Computed values

[DFT-r2SCAN] InGa2AlSb4 (space group Amm2, orthorhombic): volume = 30.5 Å³/atom
[DFT-r2SCAN] Lu3GaC (space group Pm-3m, cubic): volume = 20.7 Å³/atom
[r2SCAN+SOC] BaSiF6 (barium hexafluorosilicate) (space group R-3m, rhombohedral), uniaxial strain ε = +3% along [0001]: volume = 13.3 Å³/atom [experimental value: unstrained BaSiF6 (R-3m): volume = 13.08 Å³/atom (diffraction)]
[DFT (LDA)] PdZn3 (space group I4/mmm, tetragonal): volume = 13.0 Å³/atom
[DFT-HSE06] Ca3ZnSn2 (space group P4/mmm, tetragonal): volume = 27.2 Å³/atom
[r2SCAN+SOC] Zr2Ge (space group P4/nmm, tetragonal): volume = 20.2 Å³/atom
[DFT-r2SCAN] BeCdGe2As4 (space group I-4, tetragonal), uniaxial strain ε = +2% along [001]: volume = 22.6 Å³/atom
[DFT-r2SCAN] Cd3ZnO4 (space group P-43m, cubic): volume = 15.0 Å³/atom
[DFT (LDA)] CsInBr2 (space group C2/c, monoclinic) (remark: doubtful: it relaxed to a cell whose proportions differ from the given one's by over 8%): volume = 35.9 Å³/atom
[DFT-r2SCAN] Al6N2P3As (space group P3m1, trigonal): volume = 17.2 Å³/atom
[PET-OMat-S (machine-learned potential)] YNi4Ge (space group Cmmm, orthorhombic): volume = 14.0 Å³/atom
[DFT-PBEsol] TiGeO4 (space group I-4m2), +2.4% biaxial strain in the (001) plane: volume = 11.3 Å³/atom
[DFT-PBEsol] HgMn3SeTe3 (space group P3m1) (remark: not the ground state): volume = 29.7 Å³/atom
[vdW-DF-cx] Sc2HfInC (space group P4/mmm), +1.5% uniaxial strain along [110]: volume = 18.4 Å³/atom
[BEEF-vdW] In4PAs3 (space group P3m1, trigonal): volume = 29.4 Å³/atom
[DFT-r2SCAN] K2TlInO4 (space group P2/m, monoclinic): volume = 15.1 Å³/atom